Within PET-OMat-S (machine-learned potential), Sc3CuGa5 (space group #189) is found to have a formation energy of -0.57 eV/atom.
Within PBEsol, K2CdZrO4 (space group I-4) is found to have a bulk elastic modulus of 39 GPa.
Within HSE06, Mg2CdZnSe2S2 (space group #5) is found to have a formation energy of -1.16 eV/atom.
ordered Sr1.75Ca0.25As (space group #160) was studied in HISS, where its frequency of the lowest Γ-point optical mode (negative values denote imaginary frequencies) equals 52.20 cm⁻¹.
Within PET-OMAD-S (machine-learned potential), AlB2N3 (space group Imm2) (-1.5% uniaxial strain along [010]) is found to have an average lattice thermal conductivity at 300 K of 140.5 W/mK and a direction-averaged lattice contribution to the thermal conductivity at 300 K with every element isotopically pure of 148.8 W/mK.
Within r2SCAN, ordered W0.5Mo0.5 (space group #227) is found to have an a-axis lattice constant of 6.321 Å, a crystallographic density D_x of 14.72 g/cm^3 and an average distance from each atom to its closest neighbor of 2.737 Å.
Within SOGGA, NbNiGe (space group #139) is found to have a formation energy of -0.57 eV/atom.
Ta3Nb4 (space group #139) (+1.5% (110) biaxial strain) was studied in PBEsol, where its mean density of states in a window of roughly ±0.2 eV centred on E_F equals 1.479 states/eV per atom, its strain energy per atom equals 3.545 meV atom⁻¹ and its average of the two in-plane principal stresses (tension taken as positive) equals 2.465 GPa.
Rb3HCl2 (space group P-3m1) was studied in DSH, where its computed band gap equals 6.56 eV.
KIrS2 (space group #164) was studied in optB88-vdW, where its computed band gap equals 1.24 eV.
ZrHf3C4 (space group Pmmm) was studied in optB88-vdW (remark: doubtful: it includes the strain energy of another functional's geometry), where its formation energy equals -1.10 eV/atom.
Within r2SCAN, CsRbLi2Hg2Te4 (space group #35) is found to have a directionally averaged hole effective mass (harmonic mean) of 1.338 m_e, a maximum zone-centre phonon frequency ω_max of the modelled cell of 311.9 cm⁻¹ and an energy of mixing ΔE_mix (reference states: CsLiHgTe2 and RbLiHgTe2, both in space group Cmme) of 1.601 meV atom⁻¹.
Within PET-OMat-S (machine-learned potential), HfTaSi (space group #129) is found to have a volume of 17.9 Å^3/atom.
Within PBEsol, KNaCdS2 (space group #119) is found to have a volume of 24.9 Å^3/atom.
Within MACE-MPA-0 (machine-learned potential), Hg2MnZnS2Se2 (space group #1) (+3% (001) biaxial strain) is found to have a maximum zone-centre phonon frequency ω_max of the modelled cell of 253.1 cm⁻¹, a strain energy per atom of 10.86 meV atom⁻¹ and an average of the two in-plane principal stresses (tension taken as positive) of 2.192 GPa.
Hf3LiAl2 (space group #123) was studied in HSE06, where its formation energy equals -0.10 eV/atom.
half-Heusler LiInGe (space group F-43m) was studied in r2SCAN, where its a-axis lattice constant equals 6.312 Å, its crystallographic density D_x equals 5.134 g/cm^3 and its average distance from each atom to its closest neighbor equals 2.733 Å. When LiInGe (F-43m) is measured, a = 6.304 Å (MgAgAs type).
Within TPSSh, SiO2 (space group P6322) (+3.38% shear strain between [11-20] and [1-100]) is found to have a computed lowest direct band-gap energy E_dir of 6.875 eV, a strain energy per atom of 1.914 meV atom⁻¹ and a tangential stress of 1.296 GPa. When unstrained SiO2 (P42/mnm) is measured, the optical gap is 8.75 eV (single crystal, 290 K, optical absorption threshold).
Within r2SCAN, Ba4Ag2AsP (space group P2/m) is found to have a formation energy of -0.81 eV/atom.
Within r2SCAN, In2AlP2As (space group #119) (-1.6% (001) biaxial strain) is found to have a lattice strain Δd/d_0 of the (001) planes of 1.695 %.
Within v2-sregTM, CrIr3 (space group Pm-3m) (+1.5% biaxial strain in the (110) plane) is found to have a net magnetization of 0.33 μB per atom.
Within LDA, KAgAsCl6 (space group C2) is found to have a volume of 26.1 Å^3/atom.
molybdenum mononitride (space group #194) (uniaxial strain ∥ [0001]: +0.5%) was studied in HSE12s (remark: without LO-TO splitting), where its ω_max(Γ) equals 655 cm⁻¹.
Within PBEsol, Cs4BiAsSb4 (space group #42) is found to have an elastic-constant Debye temperature T_D of 80.48 K.
Within AM05, 4H-zinc sulfide (uniaxial strain ∥ [11-20]: -1.2%) is found to have a volume of 19.3 Å^3/atom. Measurements on unstrained ZnS (4-layer polytype, P63mc) find a volume of 19.81 Å³/atom (diffraction).
Within HSE06, LaBN2 (space group #166) (-1.5% (10-10) biaxial strain) is found to have a computed lowest direct band-gap energy E_dir of 4.267 eV.
Ti3MoIr2 (space group #65) (+1% biaxial (001) strain at constant perpendicular cell length) was studied in PBEsol, where its frequency of the lowest Γ-point optical mode (negative values denote imaginary frequencies) equals 108.4 cm⁻¹.
Within HSE06, MgYIr2Ga2 (space group P-3m1) (-1% biaxial strain in the (0001) plane) is found to have a mean density of states in a window of roughly ±0.2 eV centred on E_F of 0.159 states/eV per atom, a strain energy per atom of 3.759 meV atom⁻¹ and an average of the two in-plane principal stresses (tension taken as positive) of -3.442 GPa.
Within PBEsol, LuCu4Au (space group #216) is found to have a mean density of states in a window of roughly ±0.2 eV centred on E_F of 0.549 states/eV per atom, a Voigt–Reuss–Hill shear modulus of 49.41 GPa, an isotropic Young's modulus in the Voigt–Reuss–Hill (VRH) scheme of 133.0 GPa, an elastic constant C11 of 208.4 GPa, an elastic constant C12 of 111.5 GPa and an elastic constant C44 of 50.08 GPa.
CaSnN2 (space group #122) was studied in HSE06 (remark: doubtful), where its formation energy equals -0.39 eV/atom.
CoMgSb (space group #216) was studied in PBEsol, where its computed band gap equals 0.00 eV.
ordered Pd2Si0.5Ge0.5 (space group #74) was studied in PBEsol, where its formation energy equals -0.60 eV/atom.